First-principles data

[optB88-vdW] CdI2-type SiS2, uniaxially strained by -1% along [11-20] (remark: without LO-TO splitting): maximum zone-center phonon frequency (no LO-TO splitting) = 555 cm⁻¹; vs experimental value: unstrained SiS2 (bulk chain structure of edge-sharing tetrahedra, Ibam): highest zone-centre phonon = 630 cm⁻¹ (Raman)
[DFT-PBEsol] monoclinic MgZn5SSe5 in Pm (remark: without LO-TO splitting): maximum zone-center phonon frequency (no LO-TO splitting) = 341 cm⁻¹
[rev-vdW-DF2] PtZrSe3Te in P3m1 (remark: without LO-TO splitting): maximum zone-center phonon frequency (no LO-TO splitting) = 243 cm⁻¹
[DFT-PBEsol] Ga7N2P2As3 in R3m, -0.75% biaxial strain in the (0001) plane (remark: without LO-TO splitting): maximum zone-center phonon frequency (no LO-TO splitting) = 580 cm⁻¹
[SevenNet-0 (machine-learned potential)] Mg2Cd2Zn2Te5S in C2 (remark: without LO-TO splitting): maximum zone-center phonon frequency (no LO-TO splitting) = 293 cm⁻¹
[DFT-PBEsol] tetragonal BiPO4 in I41/a (remark: without LO-TO splitting): maximum zone-center phonon frequency (no LO-TO splitting) = 929 cm⁻¹; vs experimental value: BiPO4 (P21/c): highest zone-centre phonon = 1076 cm⁻¹ (FTIR of powder)
[DFT-r2SCAN] WCrSi2C4 in P3m1, on the lattice of WMoSi2C4 (remark: without LO-TO splitting): maximum zone-center phonon frequency (no LO-TO splitting) = 784 cm⁻¹
[DFT-r2SCAN] orthorhombic NaAgSe in Cmme (remark: doubtful: it relaxed to a cell whose proportions differ from the given one's by over 8%; without LO-TO splitting): maximum zone-center phonon frequency (no LO-TO splitting) = 236 cm⁻¹
[rVV10] trigonal SnTaS3Se in P3m1 (remark: without LO-TO splitting): maximum zone-center phonon frequency (no LO-TO splitting) = 333 cm⁻¹
[PET-OMAD-S (machine-learned potential)] hexagonal NaBeP in P-6m2 (remark: without LO-TO splitting): maximum zone-center phonon frequency (no LO-TO splitting) = 646 cm⁻¹
[PET-MAD-S 1.6 (machine-learned potential)] hexagonal CaAuAl in P-62m (remark: without LO-TO splitting): maximum zone-center phonon frequency (no LO-TO splitting) = 270 cm⁻¹
[GFN1-xTB (tight binding)] rhombohedral Sn6GeSi3 in R3m (remark: without LO-TO splitting): maximum zone-center phonon frequency (no LO-TO splitting) = 350 cm⁻¹
[DFT-r2SCAN] Rh3Co in Pm-3m (remark: without LO-TO splitting): maximum zone-center phonon frequency (no LO-TO splitting) = 217 cm⁻¹
[PET-OMat-S (machine-learned potential)] rhombohedral SnB2TiS6 in R-3, ε_biax = +1% in the (0001) plane (remark: without LO-TO splitting): maximum zone-center phonon frequency (no LO-TO splitting) = 790 cm⁻¹
[DFT-HSE06] monoclinic Ag2In2SeS3 in C2, +1.5% (001) biaxial strain, out-of-plane dimension fixed (remark: without LO-TO splitting): maximum zone-center phonon frequency (no LO-TO splitting) = 312 cm⁻¹
[DFT (LDA)] K2Pb2S3 in C2/m (remark: without LO-TO splitting): maximum zone-center phonon frequency (no LO-TO splitting) = 257 cm⁻¹
[r2SCAN+D3(BJ)] SbS2 in C2, on the lattice of AsS2 (remark: without LO-TO splitting): maximum zone-center phonon frequency (no LO-TO splitting) = 505 cm⁻¹
[DFT-r2SCAN] monoclinic AlGa2P2Sb in Cm, ε_biax = -2% in the (100) plane (remark: without LO-TO splitting): maximum zone-center phonon frequency (no LO-TO splitting) = 442 cm⁻¹
[DFT-HSE06] V5Mo in Cmmm (remark: without LO-TO splitting): maximum zone-center phonon frequency (no LO-TO splitting) = 294 cm⁻¹
[SevenNet-0 (machine-learned potential)] NaNbF6 in Fm-3m (remark: without LO-TO splitting): maximum zone-center phonon frequency (no LO-TO splitting) = 653 cm⁻¹
[PET-OMAD-S (machine-learned potential)] B11 TiCu, +2.4% (100) biaxial strain, out-of-plane dimension fixed (remark: without LO-TO splitting): maximum zone-center phonon frequency (no LO-TO splitting) = 285 cm⁻¹
[DFT-PBEsol] rhombohedral In3Al2PSb4 in R3m, ε_biax = +3% in the (0001) plane (remark: without LO-TO splitting): maximum zone-center phonon frequency (no LO-TO splitting) = 405 cm⁻¹
[DFT-PBEsol] monoclinic Au4PdIn in C2/m (remark: without LO-TO splitting): maximum zone-center phonon frequency (no LO-TO splitting) = 166 cm⁻¹
[PET-OMat-S (machine-learned potential)] rhombohedral ScAsS3 in R3c (remark: without LO-TO splitting): maximum zone-center phonon frequency (no LO-TO splitting) = 357 cm⁻¹